Calculated properties

| Formula | Space group | System | Method | Remark | Cell volume per atom [Å^3/atom] | expt. |
|---|---|---|---|---|---|---|
| TiVC | Cmmm, #65 | - | PBEsol | - | 11.8 | - |
| MnWB4 | Immm | - | OFR2 | - | 8.4 | - |
| Cs2LiBiBr6 | Fm-3m, #225 | - | PBE0 | - | 35.4 | - |
| MgCdZn2Se4 | P-42m | - | SevenNet-0 (machine-learned potential) | - | 26.0 | - |
| ordered Sr0.5Ca0.5Ir2Ge2 | Cmmm, #65 | - | HISS | - | 18.1 | - |
| SrHfP2O8 | P-3m1 | - | r2SCAN+D3(BJ) | - | 13.8 | - |
| CaSe2 | C2/c, #15 | - | MACE-MPA-0 (machine-learned potential) | doubtful | 26.2 | - |
| Ga5N2As3 | R3m, #160 | at 3 gigapascals | PBEsol | - | 17.3 | - |
| MnSn4 | Im-3m, #229 | - | PBEsol | - | 24.5 | - |
| Hf4ZnP | I422, #97 | - | r2SCAN+D3(BJ) | - | 18.2 | - |
| In4AuSbAs4 | Imm2, #44 | - | r2SCAN | - | 28.8 | - |
| RuAl5 | P-62m | - | MACE-MPA-0 (machine-learned potential) | - | 14.6 | - |
| PtCu2Ga | P4/mmm | - | MACE-MPA-0 (machine-learned potential) | - | 13.5 | - |
| ordered Hf1.5Zr0.5In | P-3m1, #164 | - | PBEsol | - | 21.1 | - |
| ferroelectric orthorhombic hafnia | - | - | SCAN+rVV10 | - | 10.8 | HfO2 (P21/c): volume = 11.53 Å³/atom (diffraction) |
| K2Na2MgZn3P4 | Fmm2 | +1% uniaxial strain along [100] | PBEsol | - | 21.2 | - |